{"compound": "Ga2Ca5P4", "space_group": "Cmce", "method": "hybrid DFT (HSE06)", "remark": "doubtful: it includes the strain energy of another functional's geometry", "enthalpy of formation [eV/atom]": -0.9}
{"compound": "Pd2La3CaSi2", "space_group": "P1", "method": "r²SCAN+rVV10", "remark": "doubtful: it includes the strain energy of another functional's geometry", "enthalpy of formation [eV/atom]": -0.8}
{"compound": "BaSbAs", "space_group": "P21/m", "method": "PET-MAD-S 1.6 (machine-learned potential)", "enthalpy of formation [eV/atom]": -1.0}
{"compound": "Zr3VGa2C2", "space_group": "P-3m1", "method": "DFT (r2SCAN)", "enthalpy of formation [eV/atom]": -0.7}
{"compound": "In3Pd2", "space_group": "P63/mmc", "method": "rev-vdW-DF2", "enthalpy of formation [eV/atom]": -0.3, "experiment": "In3Pd2 (P-3m1): formation enthalpy -285 kJ/mol, or -0.591 eV per atom (at 300 K, by direct drop calorimetry)"}
{"compound": "PdMnYGe2", "space_group": "I-4m2", "method": "DFT (r2SCAN)", "remark": "doubtful: it includes the strain energy of another functional's geometry", "enthalpy of formation [eV/atom]": -0.7}
{"compound": "Mg2Zn2TeS3", "space_group": "Cm", "method": "MACE-MPA-0 (machine-learned potential)", "enthalpy of formation [eV/atom]": -1.0}
{"compound": "SbSeBr (antimony selenobromide)", "space_group": "P63mc", "method": "RPA@r²SCAN", "enthalpy of formation [eV/atom]": -0.5}
{"compound": "AlGaZn2La", "space_group": "Imm2", "method": "MACE-MPA-0 (machine-learned potential)", "enthalpy of formation [eV/atom]": -0.5}
{"compound": "Ga2Al4NiY", "space_group": "R-3m", "method": "DFT (r2SCAN)", "enthalpy of formation [eV/atom]": -0.4}
{"compound": "Mn2CoZn", "space_group": "F-43m", "method": "MACE-MPA-0 (machine-learned potential)", "remark": "not the ground state", "enthalpy of formation [eV/atom]": 0.0}
{"compound": "AgAuEr", "space_group": "I4mm", "method": "MACE-MPA-0 (machine-learned potential)", "enthalpy of formation [eV/atom]": -0.6}
{"compound": "Bi2Sb2Se3Te3", "space_group": "R-3m", "system": "20% unlike-species pairs, R-3m ordering", "method": "PET-OMat-S (machine-learned potential)", "remark": "doubtful: it includes the strain energy of another functional's geometry", "enthalpy of formation [eV/atom]": -0.2}
{"compound": "V2MgO4", "space_group": "Cmcm", "method": "DFT (PBEsol)", "remark": "not the ground state", "enthalpy of formation [eV/atom]": -2.4}
{"compound": "IrCsS2", "space_group": "P63/mmc", "method": "RPA@r²SCAN", "enthalpy of formation [eV/atom]": -0.9}
{"compound": "WPb3O6", "space_group": "Fm-3m", "method": "DFT (PBEsol)", "enthalpy of formation [eV/atom]": -1.4}